Simulation summary

When Au₅Pd₄Sc(001) in No. 2 (18.2 Å film) is calculated with WC (remark: doubtful: it includes the strain energy of another functional's geometry), the E_surf is 1.60 J m-2.

When a neutral Ag vacancy (site 1 of 2) in AlCuAg₂Se₄ in No. 82 (32-atom cell) is calculated with SOGGA, the N(E) within ~0.4 eV of EF is 0.688 states/eV per atom.

When TiAg2Al in Fm-3m is calculated with HSE06 hybrid DFT, the N(E) within ~0.4 eV of EF is 0.409 states/eV per atom.

We ran DFT (PBEsol) on SnIn₂Mg₉ in No. 123 and found that its N(E) within ~0.4 eV of EF is 0.388 states/eV per atom.

We ran vdW-DF-cx on LaBa₃O₄ in No. 12 and found that its calculated energy band gap is 0.00 eV.

When CuCo₇ in No. 44 is calculated with EAM (force field), the shear modulus (VRH average) is 65.58 GPa, the Young's modulus (Voigt–Reuss–Hill average) is 175.4 GPa, the Hill-averaged Poisson ratio is 0.338, the speed of sound (longitudinal, polycrystalline) is 5.510 km/s, the transverse elastic wave velocity in the polycrystal is 2.727 km/s and the elastic Debye temperature θD is 407.3 K.

We ran DFT (PBEsol) on CaLaPdAu in F-43m and found that its min. optical phonon freq. at Γ (imag. as negative) is 46.54 cm-1.

We ran r2SCAN+SOC on a neutral As antisite on the Se site in Y₈As₄PSe₃ in No. 166 (32-atom cell, from the pure elements) (remark: doubtful: it includes the strain energy of another functional's geometry) and found that its defect formation enthalpy ΔHf is 0.51 eV.

When LuH₂O₂Cl(010) in No. 11 (3.5 Å film) is calculated with DFT (PBEsol), the ionization energy is 6.67 eV.

We ran TM on Pb₂SrB₃P₃O₁₅ in No. 5 (remark: doubtful: it includes the strain energy of another functional's geometry) and found that its formation energy is -2.36 eV/atom.

We ran r2SCAN+D3(BJ) on a Bi atom occupying a S lattice site (site 2 of 2) in a sheet of Sn₃S₅Se (1 in 20) and found that its total magnetic moment per cell is 1 μ_B and its largest local spin magnetic moment μ_spin is 0.306 μ_B.

We ran MACE-MPA-0 (machine-learned potential) on a neutral Yb vacancy (12-fold site) in YbSi₃ in No. 139 (64-atom cell, Yb-rich) and found that its defect formation enthalpy ΔHf is 2.87 eV.

We ran r2SCAN meta-GGA on a Sb atom occupying a Se lattice site (site 2 of 2) in Hg₃Cd₂S₃Se₂ in No. 44 (1 in 6) and found that its unit-cell parameter a is 4.243 angstrom, its unit cell dimension b is 4.243 angstrom, its average nearest-neighbor distance at the 4-coordinate dopant site is 2.747 angstrom and its relative change in volume per atom is 1.208 %.

We ran r2SCAN+SOC on a Zn atom occupying a Si lattice site (3-fold site) in Yb₃Si₅ in No. 157 (1 in 15) and found that its N(E) within ~0.4 eV of EF is 3.491 states/eV per atom.

We ran DFT (PBEsol) on Zr₃Te₂Se in No. 63 and found that its N(E) within ~0.4 eV of EF is 0.429 states/eV per atom, its shear modulus (VRH average) is 67.29 GPa, its Young's modulus (Voigt–Reuss–Hill average) is 167.9 GPa, its maximum zone-centre phonon frequency ω_max of the modelled cell is 224.4 cm-1, its E_mix (ref. ZrTe and ZrSe, both P63/mmc) is 36.87 meV/atom and its Hill-averaged Poisson ratio is 0.247.

When CdMgSTe(112̄0) in No. 160 (4.3 Å film) is calculated with HISS+SOC, the ionization energy is 6.66 eV.

When neutral interstitial In in InZnAu₁₄ in No. 123 (32-atom cell) is calculated with r2SCAN+SOC, the N(E) within ~0.4 eV of EF is 0.288 states/eV per atom.

When Rh₄Ti₄AsP₃ in No. 215 is calculated with r2SCAN meta-GGA, the transverse elastic wave velocity in the polycrystal is 3.106 km/s and the elastic Debye temperature θD is 412.6 K.

We ran HSEsol on a (101) film of LaOBr (about 14 Å thick) and found that its ionization energy is 5.02 eV.

We ran HSE06 hybrid DFT on a Si atom occupying a Sn lattice site in Sn₂Zn₂AsSb₃ in No. 5 (1 in 8) and found that its calculated width of the largest electronic gap close to EF is 0.536 eV and its calculated gap between the highest occupied and lowest unoccupied levels is 0.536 eV.

We ran HSE06 hybrid DFT on the (001) surface of SrCaInN in Cmcm (7.4 Å film) and found that its E_vac − EF is 3.11 eV.

When Pt₄La₄Sr(100) in No. 87 (19.1 Å film) is calculated with DFT (PBEsol), the E_surf is 0.74 J m-2.

When In₃AlGe₄O₁₄ in No. 166 is calculated with r2SCAN meta-GGA, the calculated energy band gap is 2.23 eV.

When Rh₂Mo(001) in No. 62 (12.3 Å film) is calculated with BEEF-vdW (remark: doubtful: it includes the strain energy of another functional's geometry), the E_surf is 2.80 J m-2.

We ran HISS on a neutral Mg vacancy in Mg2NiGa8 in P4/mmm (33-atom cell) and found that its N(E) within ~0.4 eV of EF is 0.288 states/eV per atom.

When Rh₂B(010) in No. 62 (3.8 Å film) is calculated with r2SCAN+D3(BJ), the N(E) within ~0.2 eV of EF is 1.325 states/eV per atom.

When neutral interstitial In in Bi₂In₂Cu in No. 15 (30-atom cell, from the pure elements) is calculated with r2SCAN meta-GGA (remark: doubtful), the defect formation enthalpy ΔHf is 1.07 eV.

When TiHf₂SiC₄(112̄0) in No. 156 (6.8 Å film) is calculated with HSE06 hybrid DFT, the calculated lowest direct bandgap is 1.490 eV.

When a neutral Na vacancy in IrNaS₂ in No. 166 (28-atom cell) is calculated with r2SCAN meta-GGA, the calculated width of the largest electronic gap close to EF is 1.396 eV and the calculated gap between the highest occupied and lowest unoccupied levels is 0.000 eV.

We ran MACE-MPA-0+D3(BJ) (machine-learned potential) on cubic BAs in No. 216 and found that its mean atomic volume is 13.6 Å³ per atom. As measured, it has a volume of 13.63 Å³/atom (diffraction).

We ran DFT (PBEsol) on a Mo atom occupying a Ta lattice site in cubic TaKO₃ (1 in 8) and found that its energy of substitution is 3.55 eV.

We ran r2SCAN+rVV10 on neutral interstitial O in SrSbAsO₆ in No. 149 (27-atom cell, from the pure elements) and found that its defect formation enthalpy ΔHf is 1.44 eV.